Formula, Symmetry, System, Theory, Average volume per atom [A^3/atom], experimental value
CaCuGe2O6, No. 15, -, r2SCAN, 11.9, "CaCuGe2O6 (P21/c): volume = 11.71 Å³/atom (150 K, diffraction)"
LiFe2F6, No. 150, -, HSE06, 11.7, LiFe2F6 (P42nm): volume = 11.34 Å³/atom (diffraction)
BaAg2Te2, I4/mmm, -, HSEsol, 28.2, -
BiAsO3, P-1, -, r2SCAN, 15.5, -
ReCl4 (rhenium tetrachloride), No. 13, -, r²SCAN+rVV10, 24.5, -
YbAuBi, No. 216, no spin, r2SCAN, 27.1, YbAuBi (F-43m): volume = 26.74 Å³/atom (diffraction)
thiospinel copper thiochromite, -, -, PBE, 17.0, volume = 16.86 Å³/atom (diffraction)
Bi2TeI, No. 166, -, r²SCAN+rVV10, 38.2, -
MgCrP2O7, No. 2, -, r²SCAN+U, 11.6, -
half-Heusler GdNiBi, -, -, PBE, 23.3, -
Na3Co3Ge2O10, No. 12, -, r2SCAN, 10.6, -
ZrW8Al, No. 160, -, PBE, 16.5, -